{"formula": "RuPt", "sg": "P-6m2", "case": "(11-20) surface, 9.6 Å film", "xc": "r²SCAN", "WF [eV]": 4.91}
{"formula": "(010)-oriented WTaO4 surface", "sg": "Cmmm", "case": "14.1 Å thick", "xc": "PBEsol", "WF [eV]": 4.93}
{"formula": "(11-20)-oriented Al3Ir surface", "sg": "R-3m", "case": "5.8 Å thick", "xc": "PBEsol", "WF [eV]": 4.43}
{"formula": "ZrNbC2", "sg": "R-3m", "case": "(11-20) surface, 8.1 Å film", "xc": "PBE", "WF [eV]": 3.48}
{"formula": "ZrN", "sg": "P63/mmc", "case": "(10-10) surface, 5.5 Å film", "xc": "PBEsol", "WF [eV]": 3.92, "measured": "ZrN (Fm-3m): work function = 3.9 eV"}
{"formula": "SrCu2Sb2", "sg": "P4/nmm", "case": "(100) surface, 6.8 Å film", "xc": "PBEsol", "WF [eV]": 4.12}
{"formula": "(100)-oriented CoVSi surface", "sg": "Pnma", "case": "11.8 Å thick", "xc": "PBE", "WF [eV]": 4.83}
{"formula": "MnP-type IrSi", "sg": "Pnma", "case": "(001) surface, 12.6 Å film", "xc": "PBE", "WF [eV]": 4.78, "measured": "IrSi (Pnma): work function = 5.08 eV (photoemission in UHV)"}
{"formula": "ZrHfS2Te2", "sg": "Pm", "case": "two-dimensional structure, layer count 1", "xc": "LDA", "remark": "doubtful", "WF [eV]": 4.95}
{"formula": "(11-20)-oriented iron palladium surface", "sg": "R-3m", "case": "8.0 Å thick", "xc": "PBE", "WF [eV]": 4.47}
{"formula": "(110)-oriented Ni2GeSi surface", "sg": "Pmm2", "case": "4.6 Å thick", "xc": "r²SCAN", "WF [eV]": 4.84}
{"formula": "(100)-oriented NiFeB2 surface", "sg": "Pmn21", "case": "6.1 Å thick", "xc": "PBE", "remark": "doubtful", "WF [eV]": 5.07}
{"formula": "(110)-oriented SnSi2 surface", "sg": "I41/amd", "case": "8.7 Å thick", "xc": "LDA", "WF [eV]": 4.84}
{"formula": "(001)-oriented CuNi2Ru2 surface", "sg": "C2/m", "case": "16.1 Å thick", "xc": "PBE", "WF [eV]": 5.05}
{"formula": "(001)-oriented FeSi-type osmium monosilicide surface", "case": "4.8 Å thick", "xc": "PBEsol", "WF [eV]": 5.06}
{"formula": "carbon", "case": "two-dimensional structure", "xc": "r2SCAN+D3(BJ)", "WF [eV]": 4.26}
{"formula": "(001)-oriented CuCo surface", "sg": "P2/m", "case": "6.1 Å thick", "xc": "PBEsol", "WF [eV]": 5.01}
{"formula": "(10-10)-oriented tungsten mononitride surface", "sg": "P63mc", "case": "10.1 Å thick", "xc": "r²SCAN", "WF [eV]": 4.88, "measured": "WN (phase not stated): work function = 5 eV"}
{"formula": "IrNi2Cu", "sg": "Pmmm", "case": "(110) surface, 4.2 Å film", "xc": "PBE", "WF [eV]": 5.11}
{"formula": "(10-10)-oriented AgMg surface", "sg": "R-3m", "case": "3.4 Å thick", "xc": "LDA", "WF [eV]": 3.98}
{"formula": "(001)-oriented FeCo surface", "sg": "Imma", "case": "11.9 Å thick", "xc": "PBE", "WF [eV]": 4.67}
{"formula": "(0001)-oriented CrSi2-type niobium digermanide surface", "case": "9.1 Å thick", "xc": "PBE+rVV10L", "WF [eV]": 4.29}
{"formula": "(010)-oriented Ba2GeSi surface", "sg": "Amm2", "case": "10.0 Å thick", "xc": "PBEsol", "WF [eV]": 2.73}
{"formula": "(010)-oriented NiPdGe2 surface", "sg": "P21/m", "case": "5.3 Å thick", "xc": "PW91", "WF [eV]": 4.45}
{"formula": "(110)-oriented MoW6 surface", "sg": "C2/m", "case": "8.6 Å thick", "xc": "revPBE", "WF [eV]": 4.12}
{"formula": "SnSSe", "case": "Cl substitutional on S (Cl_S) in a sheet, x_Cl = 14.3%", "xc": "PBEsol", "remark": "doubtful: the k-mesh, or the interpolation on it, may be too coarse", "WF [eV]": 5.46}
{"formula": "TiNbO4", "sg": "I-4m2", "case": "(100) surface, 5.9 Å film", "xc": "PBE", "WF [eV]": 3.69}
{"formula": "tantalum nitride", "case": "(11-20) slab, approx. thickness 9 Å, Nb instead of the outermost Ta", "xc": "PBEsol", "WF [eV]": 4.10}
{"formula": "silicon", "case": "(001) slab, approx. thickness 10 Å, Pb instead of the outermost Si", "xc": "r²SCAN", "WF [eV]": 3.76}
{"formula": "Cu2Al3", "sg": "P-3m1", "case": "(10-10) surface, 7.2 Å film", "xc": "PBE", "WF [eV]": 4.39}
{"formula": "(111)-oriented gold surface", "sg": "Fm-3m", "case": "21.2 Å thick", "xc": "PBEsol", "WF [eV]": 5.30, "measured": "work function = 5.5 eV ((111) face, two-photon photoemission)"}
{"formula": "(11-20)-oriented WC-type niobium nitride surface", "case": "4.4 Å thick", "xc": "PBE", "WF [eV]": 3.84, "measured": "NbN (phase not stated): work function = 3.92 eV"}